First-principles data

r2SCAN predicts that KRbCd<sub>2</sub>Sb<sub>2</sub>Cl<sub>12</sub> (C2) has a calculated band gap of 3.79 eV.
RPA@r2SCAN predicts that silver cyanide (P6mm) has a formation energy of 0.49 eV/atom. As measured, AgCN (R3m) has a formation enthalpy of 146 kJ/mol (298 K).
MACE-MPA-0 (machine-learned potential) predicts that PbCd2ZnSe4 (Cm) has a lowest optical phonon at the zone centre (negative if imaginary) of 20.00 cm⁻¹.
r2SCAN predicts that WHf<sub>2</sub>VO<sub>8</sub> (P2/m) (cell parameters taken from WTi<sub>2</sub>VO<sub>8</sub>) has a density of states within about 0.4 eV of the Fermi level of 0.308 states/eV per atom, a spin polarisation near the Fermi level of 43.42 % and a largest spin moment on one atom of 1.712 μB.
PBEsol gives half-Heusler NiMnSb (F-43m) (+2.25% biaxial strain in the (001) plane) a magnetic moment of 1.33 μB/atom. Measurements on unstrained NiMnSb (F-43m) find a saturation moment per atom of 1.283 μB.
rev-vdW-DF2 gives OCl<sub>2</sub> (I4<sub>1</sub>/amd) (external pressure of 2 GPa) a calculated band gap of 0.72 eV.
rev-vdW-DF2 predicts that chromium sulfide chloride (Pmmn) (-0.5% equibiaxial strain in (001)) has an electron effective mass of 0.39 m_e.
PBEsol predicts that Sr<sub>3</sub>Sb<sub>2</sub>O<sub>8</sub> (R-3m) has a calculated band gap of 2.53 eV.
LDA gives Hf<sub>3</sub>PdNi<sub>2</sub> (P4/mmm) (remark: doubtful: it includes the strain energy of another functional's geometry) a formation energy of -0.48 eV/atom.
SCAN0 predicts that CsKNb2O6 (Amm2) has a calculated band gap of 5.50 eV.
HSE12 gives Pb<sub>2</sub>Cd<sub>2</sub>SSe<sub>3</sub> (P3m1) a calculated band gap of 1.81 eV.
PBEsol predicts that AgScSeTe (R3m) has a density of 6.150 g/cm³, a mean distance to the nearest neighbour of 2.632 Å, a lattice constant a of 4.394 Å, a lattice constant c of 17.41 Å and a mean distance from the Ag site to its 4 nearest neighbours of 2.650 Å.
PET-MAD-S 1.6 (machine-learned potential) gives Au3Ag2Zn (Cmmm) (-1% uniaxial strain along [100]) a volume of 17.0 Å³/atom.
LDA predicts that Sc<sub>2</sub>Mn<sub>2</sub>Ga<sub>2</sub>C (C2/m) has a volume of 13.8 Å³/atom.
PET-OMat-S (machine-learned potential) predicts that CrTe2F (R-3m) has a lowest optical phonon at the zone centre (negative if imaginary) of -260.2 cm⁻¹.
PBEsol predicts that VPd<sub>4</sub>Au<sub>3</sub> (Fmmm) (-1% equibiaxial strain in (001)) has a volume of 15.1 Å³/atom.